When the (102) surface of Ba2LaCu2TaO9 (space group P4/mmm) is calculated with DFT (r2SCAN), the specific surface energy is 1.13 J m⁻².
We ran r2SCAN+D4 on SbTeSe (space group P-1) and found that its density ρ is 5.88 g/cm³.
When AcThO2N (space group P-3m1) is calculated with r2SCAN+rVV10, the V/N is 17.0 Å³ per atom.
When IrGe2 (space group Fm-3m) is calculated with DFT (r2SCAN), the bulk elastic modulus is 157 GPa.
We ran DFT (r2SCAN) on EuZr6WO16 (space group P1) and found that its heat of formation is -3.45 eV atom⁻¹.
When the (130) face of FeCo2B3 (space group Pnma) is calculated with DFT (r2SCAN), the WF is 4.88 eV.
When Li2Sr3B26 (space group Pbam) is calculated with DFT (r2SCAN), the shear modulus μ is 116 GPa and the tensile modulus is 277 GPa.
We ran DFT (r2SCAN) on Mg6TiO8 (space group Cmcm) and found that its magnetic moment per atom is 0.00 μ_B/atom.
We ran DFT (r2SCAN) on K4BeP2 (space group R-3m) and found that its V/N is 32.2 Å³ per atom. As measured, it has a volume of 32.36 Å³/atom (diffraction).
We ran DFT (r2SCAN) on the (001) face of Ni7Pt4Te (space group P4/mmm) and found that its r2SCAN-calculated hydrogen adsorption energy ΔE_H is -0.35 eV, its r2SCAN-calculated adsorption energy E_ads for CO is -1.53 eV and its atomic hydrogen adsorption energy minus CO adsorption energy from the r²SCAN meta-GGA is 1.18 eV.
We ran r2SCAN+rVV10 on Sr2CdWO6 (space group P2_1/c) and found that its shear modulus μ is 56 GPa and its tensile modulus is 150 GPa.
We ran DFT (r2SCAN) on Ag5Al (space group P-62m) and found that its bulk elastic modulus is 108 GPa.
When Ba2HfTaO6 (space group P63/mmc) is calculated with DFT (r2SCAN), the magnetic moment per atom is 0.00 μ_B/atom.
When MnCoPtSn (space group P4_2/mmc) is calculated with DFT (r2SCAN), the shear modulus μ is 62 GPa and the tensile modulus is 164 GPa.
When BaO2 (space group P4_2/mnm) is calculated with DFT (r2SCAN), the density ρ is 5.20 g/cm³, the energy relative to competing phases is 69 meV atom⁻¹ and the cohesive energy per atom is 4.59 eV atom⁻¹. Measurements on BaO2 (tetragonal, I4/mmm) find a density of 5.43 g/cm³.
When BaLa2O4 (space group Fd-3m) is calculated with DFT (r2SCAN), the V/N is 20.6 Å³ per atom.
We ran hybrid DFT (HSE06) on V3Te3I (space group P3m1) and found that its calculated energy gap is 0.96 eV.
When Ti8N5 (space group P-4m2) is calculated with DFT (r2SCAN), the density ρ is 5.02 g/cm³, the energy relative to competing phases is 44 meV atom⁻¹, the cohesive energy per atom is 6.31 eV atom⁻¹ and the DOS at the Fermi level is 0.49 per eV per atom.
When Ti6O7 (space group Fm-3m) is calculated with DFT (r2SCAN), the magnetic moment per atom is 0.00 μ_B/atom.
We ran DFT (r2SCAN) on CsSc4GeN3 (space group Cmcm) and found that its V/N is 18.3 Å³ per atom.
We ran r2SCAN+U on Cr2Ti2O7 (space group Pc) and found that its lowest energy change on exchanging the positions of two dissimilar atoms is -0.06 eV.
When CdSi12O24 (space group Cm) is calculated with DFT (r2SCAN), the V/N is 16.6 Å³ per atom.
We ran DFT (r2SCAN) on the (331) face of LiBa2OsO6 (space group Fm-3m) and found that its specific surface energy is 0.72 J m⁻².
When perovskite BiRhO3 is calculated with DFT (r2SCAN) (remark: with spin-orbit coupling), the energy relative to competing phases is 34 meV atom⁻¹.